DFT results

CoPdO2 delafossite (-0.8% biaxial strain parallel to (10-10)) was studied in r2SCAN+SOC, where its volume per atom equals 10.1 Å³/atom.

rhombohedral TaScC2 (R3m, No. 160) was studied in DFT-PBEsol, where its volume per atom equals 11.9 Å³/atom.

Within DFT (LDA), tetragonal TiHfSi (P4/nmm, No. 129) ([110] axis strained uniaxially by +1.6%) is found to have a volume per atom of 16.5 Å³/atom.

Within DFT-r2SCAN, monoclinic Sn2SSe (C2/m, No. 12) is found to have a volume per atom of 25.9 Å³/atom.

Within MACE-MPA-0 (machine-learned potential), orthorhombic Ti3WN4 (Pmm2, No. 25) is found to have a volume per atom of 9.7 Å³/atom.

trigonal ZnBeMgSe3 (P3m1, No. 156) was studied in PBEsol+D3(BJ), where its volume per atom equals 21.0 Å³/atom.

As measured, Ta2SrO6 (Pnma) has a volume of 13.12 Å³/atom (diffraction). Within DFT-r2SCAN, orthorhombic Ta2SrO6 (Pbam, No. 55) is found to have a volume per atom of 13.4 Å³/atom.

ZnO2 (Pa-3) was studied in AM05, where its volume per atom equals 9.7 Å³/atom.